When VMg₂BiO₆ (Pnma) is calculated with PBE+D3, the a-axis length is 12.210 Å, the b is 5.472 Å and the cell length c is 7.936 Å. When green phase CuSm₂BaO₅ is calculated with RPBE (remark: in its own antiferromagnetic order; 4f moments left out), the magnetization M is 0.0 μ_B/atom. When BaSO₄ (Pnma) is calculated with rVV10, the calculated bandgap is 5.9 eV. We ran revTPSS on Fe₂GeO₄ (Fd3̄m) and found that its formation energy is -1.3 eV per atom. In the lab, Tl2Cd2S3O12 (P213) shows a volume of 14.89 Å³/atom (295 K, diffraction). We ran PBE0 on Tl₂Cd₂S₃O₁₂ (P2₁3) and found that its mean atomic volume is 15 Å^3/atom. We ran optB88-vdW on MnGeP2 (I-42d) and found that its a-axis length is 5.544 Å and its cell length c is 10.591 Å. In the lab, NiCO3 (R-3c) shows a formation enthalpy of -664 kJ/mol (298 K). We ran MS2 on gaspéite (NiCO₃) and found that its formation energy is -1.3 eV per atom. When CaIrO3 (Cmcm) is calculated with HSE06+D3, the Ir spin magnetic moment m_s is 0.47 μB. When LaSe (Fm-3m) is measured, the volume is 27.82 Å³/atom (diffraction). We ran revPBE on rock-salt LaSe (Fm3̄m) and found that its mean atomic volume is 29 Å^3/atom. In the lab, ZnCaOS (P63mc) shows a band gap of 4.27 eV (powder, diffuse reflectance). When ZnCaOS (P6₃mc) (single point on the r2SCAN geometry) is calculated with PBEsol-1/2, the calculated min. direct gap is 4.65 eV. Experiment gives Mg2Pb (Fm-3m) a shear modulus of 28.4 GPa (Voigt average from measured stiffnesses), a Young's modulus of 68.2 GPa, a Poisson's ratio of 0.21, a C11 of 71.7 GPa and a C12 of 22.1 GPa. When Mg2Pb (Fm-3m) is calculated with LDA, the polycrystalline shear modulus G is 27.7 GPa, the isotropic Young's modulus is 68.1 GPa, the orientation-averaged Poisson's ratio is 0.232, the elastic stiffness coefficient c11 is 73.2 GPa, the elastic stiffness coefficient c12 is 26.9 GPa and the elastic stiffness coefficient c13 is 26.9 GPa. We ran HSE06+D3 on Mo₂K₂O₇ (P1̄) and found that its high-frequency dielectric constant ε_∞ is 3.04. We ran vdW-DF-cx on LiGaO2 (Pna21) and found that its K_0 is 89 GPa. When K3Ta2AsS11 (Cc) is calculated with optB86b-vdW, the formation energy is -0.9 eV per atom. As measured, Al2Hf (P63/mmc) has a = 5.244 Å (MgZn2 type (C14)). We ran optB86b-vdW on C14 Al₂Hf and found that its a-axis length is 5.230 Å and its cell length c is 8.663 Å. We ran B3LYP on CsYTe3O8 (R-3) and found that its formation energy is -1.7 eV per atom.